DFT results

We ran DFT (PBEsol) on orthorhombic Ni6GeSi5 (Pmm2, #25) (biaxially strained by -3.6% in the (001) plane) and found that its near-Fermi-level density of states (DOS, window half-width ≈ 0.4 eV) is 0.269 states/eV per atom and its average in-plane stress (tensile positive) is -11.82 GPa.
When monoclinic AuCu5Sn6 (C2/m, #12) is calculated with DFT (PBEsol), the near-Fermi-level density of states (DOS, window half-width ≈ 0.4 eV) is 0.340 states/eV per atom.
When Hf3Zr3SiC2N3 (Cm) (+0.8% biaxial strain in the (001) plane) is calculated with MS2, the near-Fermi-level density of states (DOS, window half-width ≈ 0.4 eV) is 0.268 states/eV per atom.
When Mo3ReS8 (Pmm2) is calculated with DFT (r2SCAN), the near-Fermi-level density of states (DOS, window half-width ≈ 0.4 eV) is 0.255 states/eV per atom.
When orthorhombic ReTeMoO9 (Amm2, #38) (in the CrTeMoO9 lattice) is calculated with DFT (r2SCAN) (remark: doubtful), the near-Fermi-level density of states (DOS, window half-width ≈ 0.4 eV) is 0.191 states/eV per atom.
We ran GFN1-xTB (tight binding) on hexagonal TaMo3S8 (P-6m2, #187) (biaxially strained by -1.5% in the (0001) plane) (remark: doubtful: it relaxed to a cell whose proportions differ from the given one's by over 8%) and found that its near-Fermi-level density of states (DOS, window half-width ≈ 0.4 eV) is 0.209 states/eV per atom, its strain energy per atom is 4.701 meV/atom and its average in-plane stress (tensile positive) is -3.024 GPa.
We ran DFT (PBEsol) on rhombohedral TaSnSi8C10 (R3m, #160) and found that its near-Fermi-level density of states (DOS, window half-width ≈ 0.4 eV) is 0.103 states/eV per atom.
We ran DFT (PBEsol) on hexagonal CrNb3S6 (P6322, #182) (biaxially strained by +1.5% in the (10-10) plane) (remark: doubtful) and found that its near-Fermi-level density of states (DOS, window half-width ≈ 0.4 eV) is 0.260 states/eV per atom and its strain energy per atom is 4.639 meV/atom.
When orthorhombic TaNbC2 (Ama2, #40) is calculated with DFT (PBE), the near-Fermi-level density of states (DOS, window half-width ≈ 0.4 eV) is 0.763 states/eV per atom and the relative energy taking the P-6m2 atomic ordering with 25% unlike-species pairs as zero is -0.079 meV/atom.
When La3FeAl2O9 (P4/mmm) (+1% biaxial strain in the (110) plane) is calculated with DFT (PBEsol), the near-Fermi-level density of states (DOS, window half-width ≈ 0.4 eV) is 0.184 states/eV per atom, the spin polarization near E_F is -57.41 %, the strain energy per atom is 2.571 meV/atom and the average in-plane stress (tensile positive) is 4.089 GPa.
We ran SCAN on hexagonal Pb3FeN3 (P63/m, #176) and found that its near-Fermi-level density of states (DOS, window half-width ≈ 0.4 eV) is 0.539 states/eV per atom.
We ran revPBE on tetragonal SnPb5Ge6 (P-4m2, #115) (remark: doubtful) and found that its near-Fermi-level density of states (DOS, window half-width ≈ 0.4 eV) is 0.202 states/eV per atom.
We ran DFT (LDA) on rhombohedral Ge2BiSb3Te8 (R3m, #160) (biaxially strained by -1% in the (0001) plane) and found that its near-Fermi-level density of states (DOS, window half-width ≈ 0.4 eV) is 0.399 states/eV per atom.
When monoclinic Pt4Ni4Pd3Si5 (Pm, #6) (strained +1.5% in shear between [010] and [001]) is calculated with DFT (r2SCAN), the near-Fermi-level density of states (DOS, window half-width ≈ 0.4 eV) is 0.456 states/eV per atom.
We ran rSCAN on cubic nickel chromite (Fd-3m, #227) and found that its near-Fermi-level density of states (DOS, window half-width ≈ 0.4 eV) is 0.446 states/eV per atom, its spin polarization near E_F is 100 % and its largest atomic spin magnetic moment is 2.806 μ_B. In the lab, NiCr2O4 (Fddd) shows an ordered moment of 1.83 μB (for Ni, 2 K, neutron powder diffraction).
We ran DFT (LDA) on orthorhombic RhCo11 (Pmm2, #25) (external pressure of 20 GPa) and found that its near-Fermi-level density of states (DOS, window half-width ≈ 0.4 eV) is 1.291 states/eV per atom, its spin polarization near E_F is 2.42 % and its largest atomic spin magnetic moment is 1.536 μ_B.
When monoclinic ZrTi2NbSi8 (Pm, #6) (uniaxial ε_[100] = +2%, ε_⊥ = 0) is calculated with DFT (PBE), the near-Fermi-level density of states (DOS, window half-width ≈ 0.4 eV) is 0.377 states/eV per atom, the strain energy per atom is 4.396 meV/atom and the uniaxial stress (tension positive) is 4.676 GPa.
We ran DFT (LDA) on monoclinic CrMnPGe (Cm, #8) (uniaxial strain ∥ [100]: -3%) (remark: doubtful) and found that its near-Fermi-level density of states (DOS, window half-width ≈ 0.4 eV) is 0.870 states/eV per atom and its largest atomic spin magnetic moment is 0.999 μ_B.
We ran revPBE on trigonal NiCuIn (P3m1, #156) and found that its near-Fermi-level density of states (DOS, window half-width ≈ 0.4 eV) is 0.564 states/eV per atom.
When tetragonal TiNi4As2 (P42/mnm, #136) (uniaxial strain ∥ [110]: -1.5%) is calculated with revPBE, the near-Fermi-level density of states (DOS, window half-width ≈ 0.4 eV) is 0.792 states/eV per atom.
We ran DFT (PBE) on HfGe2NbO8 (Pmm2) (remark: doubtful) and found that its near-Fermi-level density of states (DOS, window half-width ≈ 0.4 eV) is 0.204 states/eV per atom.
When K3TaBi2O9 (P4/mmm) is calculated with DFT (PBEsol) (remark: doubtful), the near-Fermi-level density of states (DOS, window half-width ≈ 0.4 eV) is 0.176 states/eV per atom.
When trigonal NbWMo2S8 (P3m1, #156) (biaxially strained by +2% in the (0001) plane) is calculated with GFN1-xTB (tight binding), the near-Fermi-level density of states (DOS, window half-width ≈ 0.4 eV) is 0.246 states/eV per atom, the strain energy per atom is 8.119 meV/atom and the average in-plane stress (tensile positive) is 3.565 GPa.
When orthorhombic Hf2WNbO8 (Cmmm, #65) is calculated with DFT (PBEsol), the near-Fermi-level density of states (DOS, window half-width ≈ 0.4 eV) is 0.512 states/eV per atom.